First-principles data

formula & space group & lab value & method & remark & ΔEf [eV/atom] \\
\hline
CaCu6As2 & P4/mmm & - & DFT (PBEsol) & - & -0.2 \\
Ga2Al4P3As3 & P3m1 & - & r2SCAN meta-GGA & - & -0.6 \\
BaAgCu2 & R-3m & - & DFT (PBEsol) & - & 0.0 \\
Ni4BSi & P4/mmm & - & r2SCAN+rVV10 & doubtful: it includes the strain energy of another functional's geometry & -0.3 \\
Rh2Al3 & P-3m1 & - & optPBE-vdW & doubtful: it includes the strain energy of another functional's geometry & -0.8 \\
Al4Si2SeS & Aem2 & - & r2SCAN meta-GGA & - & -0.4 \\
MgAg2SnSe4 & I-42m & - & PET-OMAD-S (machine-learned potential) & - & -0.4 \\
MoIr3Co2 & P-6m2 & - & LAK & doubtful: it includes the strain energy of another functional's geometry & -0.1 \\
Sc5Ru4Ga & P4/mmm & - & vdW-DF2 & - & -0.7 \\
Cs2Cu2ZrTe4 & C222 & - & DFT (PBEsol) & - & -0.7 \\
Sb5GaP5As & Pmm2 & - & DFT (PBEsol) & - & 0.3 \\
InB6As3Sb4 & R3m & - & DFT (PBEsol) & - & 0.3 \\
CoPdAs & F-43m & - & HSE06 hybrid DFT & doubtful: it includes the strain energy of another functional's geometry & 0.0 \\
2H-TaS2 & P63/mmc & formation enthalpy -354 kJ/mol, or -1.223 eV/atom (powder, Kubaschewski's thermochemical tables) & rev-vdW-DF2 & - & -1.2 \\
Hf3Te2Se & R32 & - & DFT (PBEsol) & - & -0.9 \\
CsTlHg2Sb2 & P-3m1 & - & DFT (PBEsol) & - & -0.2 \\
TaRhCoPt & Pmmm & - & r2SCAN-L & doubtful: it includes the strain energy of another functional's geometry & -0.5 \\
Ti2Co & I4/mcm & - & HSE06 hybrid DFT & - & -0.1 \\
Pb3SnS4 & C2/c & - & PET-MAD-S 1.6 (machine-learned potential) & - & -0.6 \\
Ba2Ag2ZnO2Se2 & I4/mmm & - & DFT (PBEsol) & - & -1.4 \\
In3B2As5 & Imm2 & - & DFT-LDA & doubtful: it includes the strain energy of another functional's geometry & 0.1 \\
Y3Au2Ag3 & P-62m & - & SCAN & doubtful: it includes the strain energy of another functional's geometry & -0.7 \\
La4PtNi2Pd & Pmm2 & - & DFT (PBEsol) & - & -0.6 \\
NbMnFe & Imma & - & DFT (PBEsol) & - & -0.2 \\